First-principles data

At the DFT-r2SCAN level, Zr2Pd3Ga4 (Cmce, orthorhombic) shows an interband part of Im ε(ω) at a photon energy of 3 eV of 12 and an interband part of Im ε(ω) at a photon energy of 5 eV of 10.

According to DFT-r2SCAN, Sr3PdCu (P2_1/m, monoclinic) has an unscreened Drude plasma frequency ħω_p of 3.17 eV, an unscreened plasma energy (minimum over polarisation directions) of 2.81 eV, an energy of the lowest-lying plasmon of 6.83 eV, a −Re(ε)/Im(ε) at a wavelength of 633 nm of 0.53, a solar-weighted absorptance of an optically thick sample of 45 % and a daylight transmission at 10 nm thickness of 46 %.

At the DFT-r2SCAN level, Ca11Si9As16 (P1, triclinic) shows a mean Ca Bader volume of 14.4 Å³, a mean Si Bader volume of 15.1 Å³ and a mean As Bader volume of 34.6 Å³.

At the r2SCAN+U level, Cs2CoF4 (I4/mmm, tetragonal) shows an average QTAIM charge of Cs of 0.91 e, an average QTAIM charge of Co of 1.53 e and an average QTAIM charge of F of -0.83 e.

At the r2SCAN+rVV10 level, aspartic acid (P2_1, monoclinic) shows a formation energy from the elements of -0.7 eV per atom. When it is measured, the formation enthalpy is -970 kJ/mol.

At the DFT-r2SCAN level, KHf2(AsO4)3 (R-3c, rhombohedral) shows an E_hull of 0.0 meV per atom, an E_coh of 5.44 eV per atom, a crystal density of 4.65 g/cm3 and a formation enthalpy with spin-orbit coupling of -2.311 eV per atom.

According to DFT-r2SCAN, NiRuGe4 (I4/mcm, tetragonal) has a formation energy from the elements of -0.1 eV per atom.

According to DFT-r2SCAN, CsFeP2S7 (C2) has a T_N of 42 K, a mean-field estimate of the ordering temperature of 99 K, a Weiss temperature θ_W of -115 K, an energy width of the spin-wave spectrum of 11 meV and a maximum magnon propagation speed of 7.8 km/s.

According to r2SCAN+rVV10, In2GeTe4 (I-42m, tetragonal) (remark: elastically unstable) has a crystal density of 5.40 g/cm3.

At the r2SCAN+U level, NiTeF6 (R-3) shows a zz component of the F electric-field-gradient tensor in its principal axis system of 12.3 ×10²¹ V/m² and a (V_xx − V_yy)/V_zz at the F site of 0.25.

According to r2SCAN shifted to the HSE06 gap, La11Y5O24 (C2) has an absorption threshold for vertical transitions at α = 1 μm⁻¹ of 4.99 eV, a theoretical absorption onset relative to the band gap of 0.38 eV, an absorption threshold for vertical transitions at α = 10 μm⁻¹ of 5.76 eV, a direct-transition absorption coefficient α(589 nm) of 0.00 per μm and a theoretical maximum power conversion efficiency of a 0.5 μm thick solar cell from direct absorption of 0.0 %.

According to DFT-r2SCAN, HfZnGa (P-6m2, hexagonal) has an interband part of Im ε(ω) at a photon energy of 3 eV of 15 and an interband part of Im ε(ω) at a photon energy of 5 eV of 14.